Compound; Symmetry; System; Method; Magnetic moment [μ_B/atom]; experiment
Mo4Rh8Co3Ir; Cm, #8; -; r2SCAN+rVV10; 0.29; -
Fe2NiB; Pnma, #62; -; PBEsol; 0.96; -
SmAgO2; R-3m, #166; -; PBEsol; 1.25; -
Mg4MnCd3S4Te4; Cm, #8; under uniaxial strain of +3% in the [010] direction; TASK; 0.31; -
Li2MnSiSe4; I-42m, #121; (001) plane strained biaxially by +2.25%, remaining dimensions unchanged; MS2; 0.62; -
cubic perovskite SrFeO3; Pm-3m, #221; (001) in-plane biaxial strain of +1%; HLE17; 0.81; unstrained SrFeO3 (Pm-3m): saturation moment per atom 0.7 μB (in a saturating field, 4 K, pulsed-field magnetization along [111])
CrTi2NbN4; R3m, #160; -; TASK; 0.33; -
V2TeSe6; P-31m, #162; cell parameters taken from Sn2TeSe6; HSE12; 0.39; -
TaIrCo4; F-43m; +1.5% biaxial strain in the (001) plane; MVS; 1.25; -
CaSc2FeO6; R-3, #148; -; LAK; 0.20; -
Ti2CrIr2NiAl2; P-4m2, #115; -; LDA; 0.11; -
Cs2FeBrF6; I4/mmm, #139; -; rMS-RPBEl; 0.30; -